Calculated properties

- GaIn2N3 (I-4m2, no. 119): DFT-PBEsol bulk modulus K 149 GPa
- cubic sodium sulfide, at 1.5 gigapascals: PBE+D3(BJ) calculated energy gap 2.80 eV
- GaBP2 (R3m, no. 160), under biaxial strain of +3% in the (0001) plane, other dimensions fixed: PBE+D3(BJ) calculated Eg (direct) 0.997 eV
- B3 aluminum arsenide, (111) in-plane biaxial strain of +1%: PET-MAD-S 1.6+D3(BJ) (machine-learned potential) lattice thermal conductivity (κxx + κyy + κzz)/3 at room temperature 88.09 W/m·K, lattice thermal conductivity perpendicular to the c axis at room temperature 88.20 W/m·K, phonon thermal conductivity along the c-axis at room temperature 87.87 W/m·K, average lattice thermal conductivity of the isotopically pure crystal at room temperature 88.09 W/m·K [experiment: unstrained AlAs (F-43m): thermal conductivity 98 W/(m K) (300 K); unstrained AlAs (zincblende, F-43m): thermal conductivity 0.91 W/(cm K), or 91 W/(m K) (300 K)]
- TiGe (P63/mmc, no. 194): DFT (r2SCAN) formation energy per atom -0.24 eV per atom
- ordered In0.5Al0.5P (P-4m2, no. 115): DFT-PBEsol (remark: without LO-TO splitting) ω_max(Γ) 413 cm^-1
- ordered Mg0.5Zn0.5O (P-4m2, no. 115), (100) in-plane biaxial strain of -0.8%: PET-OMat-S+D3(BJ) (machine-learned potential) V/N 11.9 A^3/atom
- L12 scandium trialuminide (Pm-3m, no. 221): DFT-PBEsol bulk modulus K 92 GPa [experiment: bulk modulus 99 GPa (L1_2, 298 K)]
- LuAg2 (I4/mmm): DFT-PBEsol D_calc 11.07 g/cc, nearest-neighbor distance averaged over all atoms 2.946 Å, lattice parameter a 3.604 Å, unit-cell parameter c 9.020 Å, average distance from the Lu site to its 10 nearest neighbors 2.974 Å [experiment: a = 3.628, c = 9.113 Å (MoSi2 type)]
- In2La (P63/mmc, no. 194), at the lattice parameters of SrIn2: DFT-PBEsol c-axis resistivity scaling figure of merit (ρ0λ) 13.83 10⁻¹⁶ Ω m²
- Zr2HfCN2 (P-3m1, no. 164): DFT (r2SCAN) formation energy per atom -1.68 eV per atom
- sodium hexafluoroantimonate (Fm-3m, no. 225), at 6 gigapascals: DFT-PBEsol average electron effective mass 0.84 m₀
- TaTiNbN3 (I4mm): MACE-MPA-0 (machine-learned potential) second-order elastic constant C44 63.99 GPa, VRH Poisson's ratio 0.344, polycrystalline longitudinal elastic wave velocity vl 6.583 km s⁻¹, transverse wave speed cT in a polycrystalline solid 3.209 km s⁻¹, Debye characteristic temperature from elastic data 490.8 K [experiment: TaTiNbN3 (alloy, Fm-3m): Debye temperature 673 K (calorimetric, T^3 term of low-temperature heat capacity)]
- YAlN2 (P4/nmm): DFT-PBEsol (remark: doubtful: the gap is so narrow that the bands may be inverted) hole conductivity effective mass (directional harmonic mean) 0.398 m₀
- zinc-blende ZnS (F-43m): DFT (r2SCAN) hole conductivity effective mass (directional harmonic mean) 0.399 m₀ [experiment: hole mass 0.59 m_e (zincblende, 300 K)]
- 2H-SiC (P63mc), +3% biaxial strain in the (0001) plane: PBEsol+D3(BJ) strain energy 33.38 meV atom⁻¹, average in-plane stress (tensile positive) 16.34 GPa
- PtAu (P4/mmm): DFT (r2SCAN) second-order elastic constant C13 180.6 GPa, second-order elastic constant C33 240.0 GPa, second-order elastic constant C44 34.73 GPa, intraband plasma frequency ωp (isotropic average) 7.084 eV, in-plane Drude plasma frequency 7.348 eV, ωp ∥ c 6.525 eV
- α-Zr (P63/mmc), +2% biaxial strain in the (0001) plane: DFT-PBEsol (remark: doubtful) phonon contribution to the basal-plane electrical resistivity at room temperature 56.15 uOhm cm [experiment: unstrained Zr (α hcp, P63/mmc): resistivity 40 μΩ cm]
- SnAuMg (P63mc, no. 186): SevenNet-0 (machine-learned potential) V/N 22.9 A^3/atom [experiment: SnAuMg (F-43m): volume 21.95 Å³/atom (diffraction)]
- fcc iridium (Fm-3m, no. 225), (001) in-plane biaxial strain of +3%: DFT-PBE basal-plane ρλ 3.599 10⁻¹⁶ Ω m², c-axis resistivity scaling figure of merit (ρ0λ) 4.093 10⁻¹⁶ Ω m²
- Mo2Zr Laves phase: PET-OMAD-S (machine-learned potential) V/N 17.8 A^3/atom [experiment: volume 17.92 Å³/atom (diffraction)]
- AuScGe (P63mc, no. 186): DFT-PBEsol (remark: doubtful) intrinsic resistivity at 300 K 53.6 uOhm cm [experiment: resistivity 60 μΩ cm (polycrystal, 300 K)]
- CoV3 (Pm-3n, no. 223), at the lattice parameters of V3Ir: MACE-MPA-0 (machine-learned potential) (remark: without LO-TO splitting) ω_max(Γ) 123 cm^-1
- germanium carbide (R-3m, no. 166), (0001) in-plane biaxial strain of -1.2%: PBE+D3(BJ) V/N 12.3 A^3/atom
- ordered Mg0.25Zn0.75Se (P-43m, no. 215): DFT-PBEsol static k value 9.5
- D022 niobium trialuminide, under uniaxial strain of +2% in the [110] direction: DFT-PBEsol lowest q = 0 optical phonon frequency ν_opt (minus sign if imaginary) 171.5 cm^-1
- GaBNAs (P-6m2, no. 187), (0001) in-plane biaxial strain of +1%: PBE+D3(BJ) (remark: doubtful) out-of-plane strain normal to (0001) -0.045 %
- antifluorite lithium telluride (Fm-3m, no. 225): hybrid DFT (HSE06) calculated Eg (direct) 3.948 eV
- chalcopyrite GaP0.5As0.5: PET-OMAD-S (machine-learned potential) V/N 21.3 A^3/atom
- B2NP (P-4m2), +4.5% uniaxial strain along [001], other dimensions held: GW (G0W0@LDA) calculated energy gap 1.80 eV
- SnAl2 (Fm-3m, no. 225): DFT-PBE V/N 25.1 A^3/atom
- HfMoCN (P3m1): PW91 V/N 11.3 A^3/atom